Simulation summary

Task: estimate the r2SCAN+rVV10 result for K6IBr5 (C2/m).
Answer: distance to the convex hull 5 meV atom⁻¹, cohesive energy per atom 3.13 eV atom⁻¹, mass density 2.90 g/cm^3 and ΔEf with SOC -1.922 eV atom⁻¹

Task: estimate the r2SCAN result for TaInS2 (P-6m2).
Answer: magnitude of e²qQ/h at the Ta site 807 MHz, highest Ta NQR frequency 173 MHz, principal component of the electric field gradient at the sulfur site 1.08 ×10²¹ V/m², electric field gradient asymmetry η at the sulfur nucleus 0.00, magnitude of e²qQ/h at the S site 1.80 MHz and highest S NQR frequency 0.902 MHz

Task: estimate the r2SCAN result for Ga8In3Ba3 (Immm).
Answer: bare Drude plasma energy 3.83 eV, lowest bare plasma energy over all polarisations 2.96 eV, lowest plasmon energy 11.68 eV, negative of the ratio of the real to the imaginary part of the permittivity at 633 nm 0.27, solar-weighted absorptance of an optically thick sample 34 % and visible light transmittance of a 10 nm film 19 %

Q: What does r2SCAN give for RhEuNaH6 (F-43m)?
A: The formation energy per atom is -0.57 eV atom⁻¹.

Q: What does HSE06 give for InCr(BF4)F2 (P1)?
A: The calculated direct band gap is 3.81 eV.

Task: estimate the r2SCAN result for Rh2Ta (C2/m).
Answer: bare Drude plasma energy 3.97 eV, lowest bare plasma energy over all polarisations 3.27 eV, lowest plasmon energy 10.37 eV, solar-weighted absorptance of an optically thick sample 41 %, visible light transmittance of a 10 nm film 14 % and width of the hyperbolic region 0.00 eV

Task: estimate the r2SCAN+U result for VMgAgCl6 (P-31c).
Answer: electron effective mass m* 17.00 mₑ

Q: What does r2SCAN+rVV10 give for TaCsBr6 (F-43m)?
A: The electron DOS effective mass is 4.9 mₑ, the electron effective density of states (Nc) at 300 K is 2.8e+20 per cm³, the energy difference between the first and second conduction bands is 0.00 eV, the mh* is 1.8 mₑ, the effective hole mass for density of states calculations is 7.3 mₑ and the VB effective density of states at 300 K is 4.9e+20 per cm³.

Q: What does HSE06 give for Sr2CeHfO6 (P21/c)?
A: The calculated direct band gap is 4.32 eV, the calculated energy gap including spin-orbit interaction is 4.23 eV and the calculated minimum vertical band gap in the presence of SOC is 4.24 eV.

Task: estimate the r2SCAN+rVV10 result for AuFrPo (Pmma).
Answer: ⟨q_Bader⟩(Fr) 0.77 e, ⟨q_Bader⟩(Au) -0.40 e and ⟨q_Bader⟩(Po) -0.37 e

Task: estimate the r2SCAN result for Al2InIr3 (P4/mmm).
Answer: bare Drude plasma energy 5.54 eV, lowest bare plasma energy over all polarisations 5.45 eV, lowest plasmon energy 19.86 eV, solar-weighted absorptance of an optically thick sample 45 %, visible light transmittance of a 10 nm film 33 % and width of the hyperbolic region 0.00 eV

Q: What does r2SCAN give for Pt5Pd2Hf (Fmmm)?
A: The average Bader volume of Hf is 11.3 Å^3, the average Bader volume of Pd is 14.5 Å^3 and the average Bader volume of Pt is 16.9 Å^3.

Q: What does r2SCAN give for Ga2PtRhSr (I-4m2)?
A: The reflectivity at 450 nm is 50 %, the reflectivity at 550 nm is 59 %, the reflectivity at 633 nm is 58 % and the reflectivity at 650 nm is 56 %.

Task: estimate the r2SCAN result for Cu5Ti3 (Fmmm).
Answer: average Bader volume of Ti 10.8 Å^3 and average Bader volume of Cu 15.2 Å^3

In experiments on SnBr4 (P21/c), the formation enthalpy is -377.4 kJ/mol (298 K).
Task: estimate the r2SCAN+rVV10 result for SnBr4 (P21/c).
Answer: formation energy per atom -0.74 eV atom⁻¹

Q: What does r2SCAN give for BiPt2Pd (Imma)?
A: The optical absorption per unit volume of a small spherical particle in water between 400 and 700 nm is 11 μm²/μm³ and the optical absorption per unit volume of a small spherical particle in water between 700 and 1350 nm is 3.4 μm²/μm³.

Q: What does r2SCAN give for Y2CS (R3m)?
A: The calculated energy gap is 0.66 eV.

Q: What does r2SCAN+rVV10 give for EuNaK2Cl6 (R-3m)?
A: The V/N is 30.0 Å³/atom.

Task: estimate the r2SCAN+rVV10 result for BaMg2Bi2 (Fddd).
Answer: electron DOS effective mass 0.38 mₑ, electron effective density of states (Nc) at 300 K 5.9e+18 per cm³, energy difference between the first and second conduction bands 0.32 eV, mh* 0.36 mₑ, effective hole mass for density of states calculations 0.37 mₑ and VB effective density of states at 300 K 5.6e+18 per cm³

Q: What does r2SCAN give for GaAu2Mg2 (P4/mbm)?
A: The formation energy per atom is -0.43 eV atom⁻¹.

Q: What does r2SCAN give for Ir3Ca2Si (R-3m) (remark: metallic, and in good metals electrons carry most of the heat)?
A: The Wiedemann–Franz electronic thermal conductivity at 300 K is 10 W/(m·K), the bulk/shear modulus ratio is 2.44, the vl is 4.74 km/s, the shear-wave speed cs is 2.44 km/s, the Debye-averaged speed of sound is 2.73 km/s, the Debye temperature θD is 315 K and the minimum lattice contribution to the thermal conductivity is 0.80 W/(m·K).

Q: What does r2SCAN give for InPtNiZr (F-43m)?
A: The bare Drude plasma energy is 4.52 eV, the lowest plasmon energy is 13.86 eV, the solar-weighted absorptance of an optically thick sample is 47 %, the visible light transmittance of a 10 nm film is 30 % and the average imaginary part of the interband relative permittivity (800–2500 nm) is 30.

Task: estimate the r2SCAN result for K4RuN6O12 (R-3).
Answer: C11 37.2 GPa, C12 11.2 GPa, C13 12.4 GPa, C33 32.3 GPa, C44 11.9 GPa and C14 2.3 GPa

Task: estimate the r2SCAN result for Zn2Y8S (C2/m).
Answer: maximum local spin magnetic moment μ_spin within a sphere 0.20 μB

Task: estimate the r2SCAN result for Ag2CaSrP2 (P-3m1).
Answer: magnitude of e²qQ/h at the Ca site 0.127 MHz, highest Ca NQR frequency 0.027 MHz, principal component of the electric field gradient at the silver site 21.3 ×10²¹ V/m², electric field gradient asymmetry η at the silver nucleus 0.00, principal component of the electric field gradient at the phosphorus site -3.44 ×10²¹ V/m² and electric field gradient asymmetry η at the phosphorus nucleus 0.00

When AgPdI3O9 (P-1) is measured, the volume is 15.61 Å³/atom (173 K, diffraction).
Q: What does r2SCAN give for AgPdI3O9 (P-1)?
A: The V/N is 15.8 Å³/atom.

Task: estimate the r2SCAN result for Cu8Sc3 (C2/m).
Answer: average Bader volume of Sc 10.3 Å^3 and average Bader volume of Cu 15.5 Å^3

Task: estimate the r2SCAN result for SnAl4Au3Y2 (P-4m2).
Answer: Au–Al nearest-neighbor distance 2.41 Å, Al–Sn nearest-neighbor distance 2.70 Å and Y–Al nearest-neighbor distance 3.25 Å

Task: estimate the r2SCAN+rVV10 result for SiS2 (P2_1/c).
Answer: C44 19.6 GPa, C55 3.9 GPa, C66 10.5 GPa, C15 2.5 GPa, C25 -1.6 GPa and C35 -6.6 GPa

Experimentally, C9H8O4S (P-1) has a volume of 10.56 Å³/atom (296 K, diffraction).
Q: What does r2SCAN+rVV10 give for C9H8O4S (P-1)?
A: The V/N is 9.9 Å³/atom.

Q: What does r2SCAN+rVV10 shifted to the HSE06 gap give for ThGaRbBr6 (P-31c)?
A: The static refractive index n(0) is 1.82, the electronic contribution to the dielectric constant is 3.30, the refractive index n (λ = 589 nm) is 1.86, the zero-frequency electronic birefringence Δn(0) is 0.054, the birefringence Δn at 589 nm is 0.065 and the Abbe number Vd is 24.

Q: What does HSE06 give for V2HfSr3O9 (C2)?
A: The calculated energy gap is 2.22 eV.